DFT results

## orthorhombic Ag₂BaS₄Si in I222
DD-RSH-CAM with spin-orbit coupling results
calculated DD-RSH-CAM minimum direct gap minus fundamental gap: 0.30 eV

## (101̄2)-oriented hexagonal Tc₃Th₅ surface in P6₃/mcm
r²SCAN+rVV10 results
γ_surf: 1.35 J/m2

## orthorhombic BeO₃Zn₂ in Imm2
r²SCAN, averaged at 300 K, over all directions results
mean hole effective mass m_h*: 1.31 m₀

## orthorhombic Ba₃Ga₂N₄ in Pnna
r²SCAN results
mean atomic volume: 18.2 A^3/atom
measured: volume 18.23 Å³/atom (diffraction)

## La2Co2Ge2C in C2/m
r²SCAN results
ΔE_f: -0.57 eV/atom

## orthorhombic CuOTi₃ in Cmcm
GGA-PBEsol results
total magnetic moment per atom: 0.00 μB per atom

## CdPtF6 in R-3
r²SCAN results
incompressibility: 33 GPa

## KGdW2O8 in C2/c
r²SCAN+U results
ΔE_f: -2.70 eV/atom

## orthorhombic ordered GaAl₂O₅ in Pnnm
r²SCAN results
calculated bandgap: 4.29 eV

## (001)-oriented monoclinic ordered SrIn₀.₅Al₁.₅ surface in Cm
RPBE results
RPBE adsorption energy of N: -0.98 eV

## Ba3SrHfO6 in R-3c
an estimate of Ce³⁺'s light (PBEsol ΔSCF and a learned potential's force constants, scaled to measurement) results
estimated photon energy of 5d → 4f emission from trivalent cerium: 1.92 eV

## cubic CaPb₇ in Fm3̄m
r²SCAN results
D_calc: 10.11 g cm⁻³
energy above the convex hull of competing phases: 19 meV per atom
cohesive energy E_c: 2.91 eV/atom
DOS at E_F: 0.41 per eV per atom